MnCuBe2 [Fm-3m] by r²SCAN -> calculated band-gap energy 0.00 eV
hexagonal NbC [P63/mmc] by r²SCAN -> shear modulus μ 203 GPa, Young's modulus (Y) 498 GPa; vs measured: NbC (Fm-3m): Young's modulus = 580 GPa; NbC (cubic, Fm-3m): shear modulus = 200 GPa (293 K)
CuSe3S6 [C2] by GGA-PBE -> magnetization M 0.00 μ_B/atom
Zr2SiN3Cl3 [P31m] by HSE -> calculated band-gap energy 3.09 eV
tetragonal Rb3U4O12 [P4mm] by r²SCAN+U -> density ρ 7.32 g/cm^3, decomposition energy (negative if stable) 30 meV per atom
cubic Cs2CrF6 [Fm-3m] by r²SCAN+U -> atomic volume 20.0 Å^3/atom; vs measured: volume = 20.40 Å³/atom (diffraction)
monoclinic ordered Na1.75Li0.25O [Pm] by HSE -> calculated minimum direct band gap 3.79 eV
monoclinic Li2Be(CO3)2 [C2] by PBE0 -> magnetization M 0.00 μ_B/atom
tetragonal K4TlI5 [I4/m] by HSE -> calculated minimum direct band gap 4.10 eV
monoclinic ScVO4 [P2/c] by r²SCAN -> shear modulus μ 43 GPa, Young's modulus (Y) 119 GPa
BaPtIn2 [Cmcm] by GGA-PBE -> density ρ 8.47 g/cm^3, decomposition energy (negative if stable) -36 meV per atom, cohesion energy 3.66 eV/atom, density of states at the Fermi energy 0.45 per eV per atom
CeRu2B2 [Fddd] by r²SCAN (remark: the magnetic order is undecided) -> largest site-resolved magnetic moment 0.56 Bohr magnetons, abs((N_↑ − N_↓)/(N_↑ + N_↓)) at EF 68 %